| formula | space group | case | theory | remark | ΔHf [eV atom⁻¹] | expt. |
|---|---|---|---|---|---|---|
| CoRuSi2 | P4mm | - | DFT-PBEsol | doubtful: it includes the strain energy of another functional's geometry | -0.50 | - |
| Ge2SbGaSe5 | P3m1 | - | LAK | doubtful: it includes the strain energy of another functional's geometry | -0.16 | - |
| VPt2Se4Te2 | C2/m | - | vdW-DF | doubtful: it includes the strain energy of another functional's geometry | -0.21 | - |
| Cu2TlSe2 | I4/mmm | - | DFT-PBEsol | - | -0.24 | formation enthalpy = -118.6 kJ/mol, or -0.2459 eV/atom (298 K, EMF of cells with a Cu+ solid electrolyte) |
| VMoN2 | Pmm2 | - | MACE-MPA-0 (machine-learned potential) | - | -0.68 | - |
| Hg2TeS | R-3m | - | DFT-r2SCAN | doubtful | -0.01 | - |
| In8P3As5 | Pm | Pm ordered phase, 42% dissimilar pairs | DFT-r2SCAN | - | -0.38 | - |
| Pb2ZrRuO6 | P4/mmm | - | DFT-PBE | - | -1.81 | - |